Computed values

crystal, space group, system, expt., theory, computed band gap [eV]
Zn2NBr, Pna21, "(100)-oriented surface, 6.2 Å film", bulk Zn2NBr (Pna21): band gap = 3.28 eV, DFT-HSE06, 3.30
SrZnO2, R-3m, "(11-20) surface, 5.7 Å film", "SrZnO2 (Pnma): band gap = 3.95 eV (nanostructure, optical absorption edge)", DFT-PBEsol, 2.15
BaRuRhP2, I-4m2, -, -, r2SCAN+SOC, 0.00
Sr2Ni2As2N, C2/m, "(010) surface, 9.9 Å film", -, HSEsol, 0.00
Cu2SiO3, Cmc21, "(110)-oriented surface, 14.0 Å film", -, DFT-HSE06, 2.57
HfSnPtSe6, R3, "free-standing 2D crystal, 1 layer", -, HISS, 1.87
Cs2Rb2TeSe, Imma, -, -, r2SCAN+D3(BJ), 2.20
Ni2ZnPb4, C2/m, -, -, HISS, 0.00
Ca2ScO3, -, "(001) slab, about 10 Å thick ({110} on the underlying cubic axes)", -, DFT-HSE06, 0.00
CoPTe, Pbca, -, -, GW (G0W0 from PBEsol), 0.63
TaNbVW, F-43m, "(110)-oriented surface, 9.0 Å film", -, HISS+SOC, 0.00
MnCr2Co6Ge3, C2/m, -, -, DFT-r2SCAN, 0.00